Calculated properties

Calculations on ZnS (No. 186) (biaxially strained by +1% in the (0001) plane) with r²SCAN yield an energy relative to the unstrained structure of 1.954 meV/atom and a mean biaxial stress (tension positive) of 1.577 GPa.

With GGA-PBEsol, we obtain for ordered YOCl0.5I0.5 (No. 99) a computed minimum direct band gap of 3.645 eV.

With WC, we obtain for CsCl-type MnZn a magnetization M of 1.60 Bohr magnetons per atom.

With PET-MAD-S 1.6 (machine-learned potential), we obtain for ordered Sn0.3Si0.7 (No. 44) a V/N of 24.1 Å³ per atom.

With RPA@r²SCAN, we obtain for V2Ir3In (No. 123) a heat of formation of -0.44 eV/atom.

With GGA-PBEsol, we obtain for Sr3Ti2ZrO9 (P-3m1) (+2.4% biaxial strain in the (0001) plane) a computed electronic band gap of 1.99 eV.

With r²SCAN, we obtain for CaSnTe2 (P4/mmm) (-3% biaxial strain in the (001) plane) an energy relative to the unstrained structure of 23.64 meV/atom and a mean biaxial stress (tension positive) of -4.165 GPa.

With GGA-PBEsol, we obtain for KSrHgSb (No. 216) a stiffness matrix element C44 of 21.43 GPa, an isotropic Poisson ratio (VRH) of 0.217, a longitudinal wave speed c_L in a polycrystal of 3.042 km s⁻¹, an isotropic aggregate V_S of 1.828 km s⁻¹ and a θ_D from elastic constants of 190.0 K.

With B1WC, we obtain for InAuI2 (No. 12) (+1% axial strain in the [100] direction) a computed minimum direct band gap of 1.862 eV.

With r²SCAN, we obtain for Ba3Sr3As2PBr3 (No. 8) a unit-cell edge length a of 8.030 Å, a b of 13.91 Å, a unit-cell parameter c of 8.108 Å, a density ρ of 4.256 g cm⁻³, an average nearest-neighbour interatomic distance of 3.167 Å and a β (conventional cell) of 109.3 deg.

Calculations on Cu3SbTe4 (No. 215) with optPBE-vdW yield a heat of formation of -0.05 eV/atom.

With SevenNet-l3i5 (machine-learned potential), we obtain for CaNi4O8 (No. 166) (biaxially strained by +1.5% in the (0001) plane) an energy relative to the unstrained structure of 3.537 meV/atom and a mean biaxial stress (tension positive) of 3.054 GPa.

With r²SCAN, we obtain for K3PSe3S (Cm) (remark: doubtful) a hole conductivity effective mass (directional harmonic mean) of 2.859 m₀.

Calculations on LiBa2AgSb2 (No. 187) with PBE0-1/3 yield a V/N of 31.6 Å³ per atom.

In the lab, BaMn2Bi2 (I4/mmm) shows an ordered moment of 3.83 μB (ThCr2Si2-type, single crystal, for Mn, 4 K, single-crystal neutron diffraction). With optB88-vdW, we obtain for BaMn2Bi2 (I4/mmm) a maximum local spin moment of 3.720 Bohr magnetons.

Calculations on GeSi5C5Sn (P3m1) with HSE yield a V/N of 12.5 Å³ per atom.

With r²SCAN, we obtain for Ti2VCN2 (No. 8) (remark: doubtful) an isotropically averaged Drude plasma energy of 2.369 eV and an orientation-averaged ρλ product of 19.38 10⁻¹⁶ Ω m².

With HSE, we obtain for YAgSe2 (No. 10) (cell parameters taken from YAgS2) a computed electronic band gap of 1.94 eV.

With r²SCAN, we obtain for Sc3YO (No. 221) (pressurized to 0.5 GPa) (remark: without LO-TO splitting) a highest-frequency Γ mode without LO–TO splitting of 245 cm⁻¹.

Calculations on ordered Ge0.75Si0.25 (No. 51) with Tersoff (force field) (remark: without LO-TO splitting) yield a highest-frequency Γ mode without LO–TO splitting of 435 cm⁻¹.

With HSE, we obtain for In2PAs (P3m1) (on the lattice of In2PSb) a computed electronic band gap of 0.15 eV.

With r²SCAN, we obtain for MoSbAs (No. 12) an electronic density of states near the Fermi level (within about 0.2 eV) of 0.405 states/eV per atom.

With MACE-MPA-0 (machine-learned potential), we obtain for BaZnIn3 (No. 107) a heat of formation of -0.36 eV/atom.

Calculations on Mg2CdZnSe4 (P3m1) with PBEsol+D3(BJ) yield a hole conductivity effective mass (directional harmonic mean) of 0.411 m₀.